{"compound": "niobium hemicarbide", "space_group": "Pnma", "lab value": "Nb2C (Mo2C type, hexagonal, P63/mmc): density 7.85 g/cm³ (calculated from the lattice); Nb2C (hexagonal, P63/mmc): cohesive energy 8.1 eV per atom (atomization energy from thermochemical data at 298 K)", "method": "r2SCAN meta-GGA", "density ρ [g/cc]": 7.78, "decomposition energy ΔEd (compound minus competing phases) [meV per atom]": -65, "crystal binding energy relative to isolated atoms [eV atom⁻¹]": 7.42, "electronic DOS g(EF) [per eV per atom]": 0.20}
{"compound": "CoFeIn2Th4As2O10", "space_group": "P-4m2", "method": "r2SCAN meta-GGA", "ΔEf [eV atom⁻¹]": -2.79}
{"compound": "Y2TaTe5", "space_group": "P312", "method": "r2SCAN+rVV10", "cell volume per atom [Å³/atom]": 32.6}
{"compound": "silicon diiodide", "space_group": "P-3m1", "method": "r2SCAN+rVV10", "density ρ [g/cc]": 4.58, "crystal binding energy relative to isolated atoms [eV atom⁻¹]": 2.61}
{"compound": "CeNb2Sb4", "space_group": "C2/m", "method": "the learned potential PET-OMATPES, at its own relaxed structure and not DFT's", "equilibrium volume predicted by a machine-learned interatomic potential [Å³/atom]": 26.16, "MLFF-predicted E_form after MLFF relaxation [eV atom⁻¹]": -0.462, "ML-potential decomposition energy (negative if stable, all structures relaxed with the same potential) [meV per atom]": 183}
{"compound": "Al4As2Se3", "space_group": "Cmc21", "method": "r2SCAN+rVV10", "cell volume per atom [Å³/atom]": 24.1}
{"compound": "WMo", "space_group": "Cmmm", "method": "r2SCAN meta-GGA", "shear elastic modulus [GPa]": 144, "Young's modulus [GPa]": 372}
{"compound": "Be4SiP4", "space_group": "P63mc", "system": "(10-10) face", "method": "r2SCAN meta-GGA", "surface energy [J/m2]": 0.33}
{"compound": "MnAuGa", "space_group": "P63/mmc", "method": "r2SCAN meta-GGA", "spin-spiral energy gain over the lowest collinear state [meV per magnetic atom]": 0.0, "spin-spiral rotation angle per unit length [° per nm]": 0, "spin-spiral turn angle between the closest neighbors that turn, measured from collinear alignment [deg]": 0.00, "proportion of the spin-twist energy penalty cancelled by competing interactions [%]": 100}
{"compound": "GaNbO2", "space_group": "P21", "method": "r2SCAN meta-GGA", "remark": "the magnetic order is undecided", "total magnetic moment per atom [μB/atom]": 0.03}
{"compound": "VB2O4", "space_group": "P21/c", "method": "r2SCAN+U", "shear elastic modulus [GPa]": 120, "Young's modulus [GPa]": 297}
{"compound": "manganese(II) orthogermanate", "space_group": "Pnma", "method": "HSE06 hybrid DFT", "theoretical bandgap [eV]": 2.84}
{"compound": "rock salt zinc monoxide", "space_group": "Fm-3m", "lab value": "ZnO (P63mc): shear modulus 44.2 GPa, Young's modulus 123.5 GPa (polycrystal, 298 K)", "method": "r2SCAN meta-GGA", "shear elastic modulus [GPa]": 75, "Young's modulus [GPa]": 198}
{"compound": "Cu3Si4CO12F2", "space_group": "P-1", "method": "r2SCAN+U+rVV10", "density ρ [g/cc]": 3.41, "decomposition energy ΔEd (compound minus competing phases) [meV per atom]": 28}
{"compound": "CuCrO2", "space_group": "R-3m", "method": "r2SCAN+U", "net magnetic moment per magnetic atom with unconstrained spin directions [μ_B]": 0.00}
{"compound": "Ba2HgIrO6", "space_group": "Fm-3m", "system": "(331) face", "method": "r2SCAN+rVV10", "surface energy [J/m2]": 0.98}
{"compound": "CoSnNbO6", "space_group": "P-31c", "method": "r2SCAN+U+rVV10", "theoretical Eg^dir [eV]": 2.23}
{"compound": "Cs7KTl4Mn4Br12Cl12", "space_group": "C2", "method": "r2SCAN+rVV10", "maximum local magnetic moment [μ_B]": 4.26, "μ0M [T]": 0.00, "energy change from FM to the most stable non-FM ordering [meV per magnetic atom]": -37}
{"compound": "Nb2VS4", "space_group": "Pmmn", "method": "HSE06 hybrid DFT", "theoretical bandgap [eV]": 0.00}
{"compound": "Zr2IrSn", "space_group": "Pnma", "method": "r2SCAN meta-GGA", "density ρ [g/cc]": 9.32, "decomposition energy ΔEd (compound minus competing phases) [meV per atom]": 120, "crystal binding energy relative to isolated atoms [eV atom⁻¹]": 6.13, "electronic DOS g(EF) [per eV per atom]": 0.71}
{"compound": "Fe2AgGe", "space_group": "P-3", "method": "r2SCAN meta-GGA", "cell volume per atom [Å³/atom]": 14.1}
{"compound": "CaBiGaB2O7", "space_group": "Cmm2", "method": "r2SCAN meta-GGA", "theoretical bandgap [eV]": 4.17}
{"compound": "AlRhO3", "space_group": "P63/mmc", "method": "r2SCAN meta-GGA", "cell volume per atom [Å³/atom]": 9.8}
{"compound": "V2MoO5", "space_group": "P-1", "method": "r2SCAN+U", "theoretical Eg^dir [eV]": 0.67}
{"compound": "ZnRuF7", "space_group": "Imma", "method": "r2SCAN+rVV10", "density ρ [g/cc]": 3.91, "decomposition energy ΔEd (compound minus competing phases) [meV per atom]": -2, "crystal binding energy relative to isolated atoms [eV atom⁻¹]": 3.79}
{"compound": "GaP3N6", "space_group": "P21/c", "method": "r2SCAN+rVV10", "ΔEf [eV atom⁻¹]": -0.59}
{"compound": "Ag2(NO3)F", "space_group": "P-6m2", "method": "r2SCAN meta-GGA", "density ρ [g/cc]": 4.94, "decomposition energy ΔEd (compound minus competing phases) [meV per atom]": 127, "crystal binding energy relative to isolated atoms [eV atom⁻¹]": 3.27}
{"compound": "MgSbTe", "space_group": "Cm", "method": "r2SCAN+rVV10", "cell volume per atom [Å³/atom]": 32.4}
{"compound": "Sr3Fe2B4C4AsP", "space_group": "Aea2", "system": "u: 5.6, double counting: fixed, bands: pbesol, kelvin: 600", "method": "PBEsol+DMFT at 600 K with U = 5.6 eV and a fixed double counting, paramagnetic", "Eg (DMFT, paramagnetic) [eV]": 0.0, "DMFT mass enhancement 1/Z": 1.95, "Sommerfeld coefficient γ per formula unit from DMFT [mJ/(mol K²)]": 15.2, "largest screened local moment along one axis from paramagnetic DMFT [μ_B]": 0.80, "largest equal-time local moment along one axis in DMFT [μ_B]": 1.98}
{"compound": "CdSnGeSb2", "space_group": "Imma", "method": "r2SCAN+rVV10", "cell volume per atom [Å³/atom]": 32.1}
{"compound": "manganese monosulfide", "space_group": "P4/nmm", "lab value": "MnS (F-43m): volume 21.95 Å³/atom (diffraction)", "method": "HSE06 hybrid DFT", "cell volume per atom [Å³/atom]": 22.5}
{"compound": "Li3IrO3", "space_group": "P42/mnm", "method": "r2SCAN meta-GGA", "cell volume per atom [Å³/atom]": 10.0}